Computed values

According to GGA-PBEsol, LaSbRu2O6 (R32) has a cell volume per atom of 11.8 Å³/atom.
According to SevenNet-0 (machine-learned potential), monoclinic W<sub>2</sub>Mo<sub>2</sub>Ge<sub>3</sub>Si<sub>5</sub> (#6) has a cell volume per atom of 14.3 Å³/atom.
According to GGA-PBEsol, weberite-type Y<sub>3</sub>TaO<sub>7</sub> (#20) (+1% uniaxial deformation along [010]) has a cell volume per atom of 13.2 Å³/atom. Experimentally, unstrained Y3TaO7 (C2221) has a volume of 13.17 Å³/atom (diffraction).
At the GGA-PBEsol level, antifluorite Na<sub>2</sub>Se shows a cell volume per atom of 26.0 Å³/atom. Measurements on it find a volume of 26.31 Å³/atom (diffraction).
At the WC level, cubic Sn (#206) shows a cell volume per atom of 31.2 Å³/atom. Experimentally, Sn (I41/amd) has a volume of 27.05 Å³/atom (diffraction).
At the PET-MAD-S 1.6 (machine-learned potential) level, monoclinic Cu<sub>2</sub>CdSnO<sub>4</sub> (#12) ((001)-plane biaxial strain: +1%) shows a cell volume per atom of 14.1 Å³/atom.
At the GGA-PBE level, orthorhombic ZrNiSi<sub>2</sub> (#31) shows a cell volume per atom of 14.5 Å³/atom.
According to GGA-PBEsol, trigonal ordered Mg<sub>0.5</sub>Zn<sub>0.5</sub>Te (#156) has a cell volume per atom of 30.6 Å³/atom.
At the PBE+D3(BJ) level, Janus PtSSe ((0001)-plane biaxial strain: +2.4%) shows a cell volume per atom of 18.6 Å³/atom.
At the GGA-PBE level, hcp Cu (P63/mmc) shows a cell volume per atom of 12.1 Å³/atom. In experiments on Cu (Fm-3m), the volume is 11.81 Å³/atom (diffraction).
According to GGA-PBEsol, orthorhombic MoTe<sub>2</sub> (#58) has a cell volume per atom of 23.1 Å³/atom. When MoTe2 (P63/mmc) is measured, the volume is 24.96 Å³/atom (diffraction).
At the MACE-MPA-0 (machine-learned potential) level, tetragonal FeCo<sub>3</sub>PtNi<sub>3</sub> (#115) shows a cell volume per atom of 11.7 Å³/atom.
At the r2SCAN meta-GGA level, anti-Ruddlesden-Popper Ca<sub>4</sub>Sb<sub>2</sub>O ((001)-plane biaxial strain: -2%) shows a cell volume per atom of 25.0 Å³/atom. Experiment gives unstrained Ca4Sb2O (I4/mmm) a volume of 25.53 Å³/atom (diffraction).
According to PET-MAD-S 1.6 (machine-learned potential), hexagonal ordered Ta<sub>0.5</sub>Nb<sub>0.5</sub>C (#174) has a cell volume per atom of 12.2 Å³/atom.
At the GGA-PBEsol level, orthorhombic TiSO<sub>5</sub> (#62) shows a cell volume per atom of 13.7 Å³/atom. In the lab, it shows a volume of 12.95 Å³/atom (298 K, diffraction).
According to GGA-PBEsol, orthorhombic La<sub>2</sub>AuGe<sub>3</sub>Si<sub>3</sub> (#38) (under 2 GPa pressure) has a cell volume per atom of 20.5 Å³/atom.